Computed values

compound; symmetry; case; theory; remark; calculated lowest direct band-gap energy E_dir [eV]; observed
4H-ZnS; P63mc; (11-20) surface, 3.8 Å film; HSE06@PBE; -; 4.194; bulk ZnS (4H, P63mc): band gap 3.85 eV
BaS2; C2/c; (010) surface, 9.6 Å film; HSE06@PBE; -; 2.763; -
tetragonal ordered Sn0.25Si0.25Ge0.5; I-42d; (110)-oriented surface, H-capped slab of thickness 4.1 Å; HSE06@PBE; -; 2.656; -
rhombohedral TlBiTe2; R-3m; (10-10)-oriented surface, 6.6-Å-thick slab; HSE03; doubtful: the step to a band edge, which was taken from another method's bands, may not hold here; 0.340; -
Cd3Zn2Se4Te; Cm; -; PBE+D3; -; 0.710; -
Na3Cl2I; P-3m1; (11-20) surface, 8.5 Å film; DFT-PBEsol; -; 3.362; -
rhombohedral GeSb2Te4; R3m; sheet, 1-layer slab; DFT-HSE06; -; 0.680; -
hexagonal K3P; P63/mmc; -; DFT-PBE; -; 0.298; -
baddeleyite (ZrO2); -; (010)-oriented surface, 10.5-Å-thick slab; DFT-r2SCAN; -; 2.498; bulk ZrO2 (monoclinic, P21/c): smallest direct gap 5.3 eV (electron energy loss spectroscopy)
wurtzite CdS; P63mc; -; DFT-PBEsol; -; 0.979; band gap 2.42 eV (bulk)
monoclinic ordered Mg0.8Zn0.2O; C2/m; -; WC; -; 3.980; -
orthorhombic PbGePBr; Pmn21; sheet, 1-layer slab; rev-vdW-DF2; -; 1.003; -
diamond (C); -; -; PBE0@PBE; -; 7.635; smallest direct gap 7.06 eV (extrapolated to 0 K, by spectroscopic ellipsometry, on type IIa diamond, or 7.14 eV by another analysis of the spectra)
rhombohedral Bi2Se3; -; sheet, 2-layer-thick film; DFT-HSE06; -; 0.949; Bi2Se3 (tetradymite-type layered, R-3m): optical gap 0.58 eV (few layers, film, 4 layers, optical absorption)
Sb2Se2Te; R-3m; sheet, 2 layers; r2SCAN+rVV10; -; 0.609; -
α-quartz SiO2; P3121; (0001) surface, 9.2 Å film; DFT-PBEsol; -; 3.981; bulk SiO2 (P42/mnm): optical gap 8.75 eV (single crystal, 290 K, optical absorption threshold)